Simulation summary

Within PBEsol, Ti2Nb3CN4 (Immm) is found to have a lattice constant a of 3.048 Å, a lattice constant b of 4.321 Å, a lattice constant c of 15.40 Å, a density of 7.245 g/cm³, a mean distance to the nearest neighbour of 2.147 Å and a shortest distance from N to its first shell of neighbours of 2.141 Å.
In2Ga2SSe3 (P3m1) was studied in PBE+D3(BJ), where its lattice constant a equals 3.851 Å, its lattice constant c equals 16.17 Å, its density equals 5.100 g/cm³ and its mean distance to the nearest neighbour equals 2.542 Å.
tetragonal BiN2Th2 (I4/mmm) (at 2 GPa) was studied in r2SCAN, where its lattice constant a equals 4.046 Å, its lattice constant c equals 13.94 Å, its density equals 10.20 g/cm³ and its mean distance to the nearest neighbour equals 2.601 Å. Measurements on BiN2Th2 (I4/mmm) at ambient pressure find a = 4.075, c = 13.62 Å (diffraction). Measurements on BiN2Th2 ((Na0.25Bi0.75)2O2Cl type, I4/mmm) at ambient pressure find a density of 10.3 g/cm³ (X-ray density).
Within PBE, trigonal Si3Sn (P3m1) (-0.8% biaxial strain in the (0001) plane) is found to have a lattice constant a of 4.023 Å, a lattice constant c of 6.748 Å, a density of 3.564 g/cm³, a mean distance to the nearest neighbour of 2.429 Å, a shortest distance from Si to its first shell of neighbours of 2.372 Å and a longest distance from Si to its first shell of neighbours of 2.625 Å.